Simulation summary

formula	symmetry	case	functional	remark	result	measured
ordered Ga₀.₅Al₀.₅Sb	R3m	+2.4% (0001) biaxial strain	PBEsol	-	energy relative to the unstrained cell 10.50 meV/atom; mean in-plane stress, positive in tension 2.510 GPa	-
HgCu₄O₅	I4/m	-	PBEsol	-	density of states within about 0.2 eV of the Fermi level 0.661 states/eV per atom; shear modulus (Hill average) 24.35 GPa; Young's modulus (Hill average) 68.50 GPa; elastic constant C11 134.8 GPa; elastic constant C12 103.9 GPa; elastic constant C13 157.5 GPa	-
ZnSn₂HgSe₄	C2/m	-	LDA	-	formation energy -0.3 eV/atom	-
HfPd3Zn2	P4/mmm	-	SevenNet-l3i5 (machine-learned potential)	-	volume 16 Å³/atom	-
NaRhSe2	R-3m	-	HISS	without LO-TO splitting	highest zone-center phonon 262 cm-1	-
scandium orthoaluminate (ScAlO₃)	R3̄c	-	r2SCAN+D3(BJ)-ATM	without LO-TO splitting	highest zone-center phonon 779 cm-1	-
SnCaBa₂Te₄	P2/m	-	HLE17	doubtful	electron effective mass 0.49 m_e	-
KScSe₂	R3m	-	PBEsol	-	lowest optical phonon at the zone centre (negative if imaginary) 62.98 cm⁻¹; mean electronic relative permittivity 6.204; long-wavelength refractive index (mean over directions) 2.491; birefringence (extraordinary less ordinary index) -0.542	-
titanium(IV) carbide (TiC)	I4/mmm	-	LDA	-	volume 10 Å³/atom	TiC (Fm-3m): volume 10.13 Å³/atom (diffraction)
Fe3Ga2Al	P4/mmm	-	PBEsol+SOC	-	density of states within about 0.2 eV of the Fermi level 1.086 states/eV per atom; largest spin moment on one atom 0.893 μB; largest orbital moment on one atom, in size 0.045 μB	-
chalcopyrite BeGeN₂	-	+0.8% (001) biaxial strain	HSE03	-	calculated smallest direct gap 4.228 eV	unstrained BeGeN2 (Pmc21): band gap 4.9 eV (powder, diffuse reflectance)
Mo2PtRh	I4/mmm	-	r2SCAN	-	resistivity from phonons at 300 K (in the basal plane) 14.48 μΩ cm; resistivity from phonons at 300 K (along c) 18.72 μΩ cm; electron-phonon coupling constant λ 0.658; electrons' mean free path at 300 K 6.756 nm	-
MnCo2Al	Fm-3m	+1.6% biaxial strain in the (001) plane	MACE-MPA-0 (machine-learned potential)	-	volume 12 Å³/atom	-
MnNb₈	I4/mmm	-	PBEsol	-	lowest optical phonon at the zone centre (negative if imaginary) 100.3 cm⁻¹	-
Nb₂PbSrO₈	C2/m	-	PBEsol	without LO-TO splitting	highest zone-center phonon 888 cm-1	-
ZnNiY₂Si₂	Pmm2	-	r2SCAN+rVV10	-	formation energy -0.8 eV/atom	-